[PET-OMAD-S (machine-learned potential)] Mg3BN3 (space group No. 176), 6 GPa: volume = 10 A^3/atom; vs experimental value: Mg3BN3 (P63/mmc) at ambient pressure: volume = 12.46 Å³/atom (diffraction)
[r2SCAN] wurtzite BeO (space group No. 186), uniaxial strain ∥ [0001]: -0.75%: volume = 7 A^3/atom; vs experimental value: unstrained BeO (P63mc): volume = 6.90 Å³/atom (diffraction)
[r²SCAN+SOC] Ba2RhCu2 (space group R-3m): volume = 31 A^3/atom
[PBEsol] AgCNS (space group Pnnm), +1.5% biaxial strain in the (001) plane: volume = 20 A^3/atom; vs experimental value: unstrained AgCNS (Pnnm): volume = 20.16 Å³/atom (diffraction)
[r2SCAN] B2 PdCu: volume = 13 A^3/atom; vs experimental value: volume = 13.34 Å³/atom (diffraction)
[PET-OMat-S (machine-learned potential)] SrAg4Hg (space group No. 187): volume = 23 A^3/atom
[r²SCAN+SOC] Y4Te3SeS3 (space group No. 5): volume = 28 A^3/atom
[GAM] Ba2Zn4AlGaSn2 (space group No. 38): volume = 25 A^3/atom
[r²SCAN+D4] Ba3In2As3P (space group No. 5): volume = 32 A^3/atom
[LDA] GaAlNP (space group No. 115): volume = 15 A^3/atom
[HSE06] ZrO2 (space group C2/m): volume = 15 A^3/atom; vs experimental value: ZrO2 (P21/c): volume = 11.70 Å³/atom (diffraction)
[rev-vdW-DF2] Na2CaHfTe4 (space group No. 10), 8 GPa: volume = 25 A^3/atom
[BLYP] BaSr2Mg (space group P4/mmm): volume = 50 A^3/atom
[rev-vdW-DF2] InAs (space group P4/nmm): volume = 25 A^3/atom; vs experimental value: InAs (F-43m): volume = 27.79 Å³/atom (diffraction)
[BLYP] SrHgF4 (space group P4/mmm): volume = 16 A^3/atom
[HSE12s] PtPd2 (space group No. 164): volume = 15 A^3/atom
[AM05] InAlGa2P3As (space group No. 6): volume = 23 A^3/atom
[PBEsol] HfTiGe2O8 (space group I-4), at 8 GPa: volume = 10 A^3/atom
[PBEsol] Zr3WO8 (space group No. 1): volume = 11 A^3/atom
[PET-OMAD-S (machine-learned potential)] ordered Ge0.125Si0.875 (space group No. 115), uniaxial strain ∥ [001]: -1.5%: volume = 20 A^3/atom
[HSE06] Zr3IrAu2Zn3 (space group No. 189): volume = 18 A^3/atom
[SevenNet-l3i5+D3(BJ) (machine-learned potential)] Mg6S2Te3Se (space group No. 1): volume = 28 A^3/atom
[HISS] In3AlN3As (space group No. 156): volume = 17 A^3/atom
[PET-OMat-S (machine-learned potential)] Y3CoZn2 (space group P4/mmm): volume = 22 A^3/atom
[BLYP] NbNO (space group No. 12): volume = 14 A^3/atom; vs experimental value: NbNO (P21/c): volume = 10.65 Å³/atom (diffraction)
[PBEsol] Zr2PtIrSi2 (space group Pmn21): volume = 16 A^3/atom
[WC] Ti3AlC (space group No. 221), (001) plane strained biaxially by +1.2%: volume = 15 A^3/atom
[PBEsol] Rb2NaAgTiSe4 (space group No. 21), 2 GPa: volume = 28 A^3/atom
[CHGNet 0.3.0+D3(BJ) (machine-learned potential)] MgGeO3 ilmenite, uniaxial strain ∥ [0001]: -3%: volume = 10 A^3/atom; vs experimental value: unstrained MgGeO3 (R-3): volume = 9.67 Å³/atom (diffraction)
[optB88-vdW] Pd4Cu2InSn (space group No. 65): volume = 16 A^3/atom
[PBEsol] BeHF (space group No. 24), (100) plane strained biaxially by -1%: volume = 10 A^3/atom
[LDA] Cd3In (space group Pm-3m): volume = 21 A^3/atom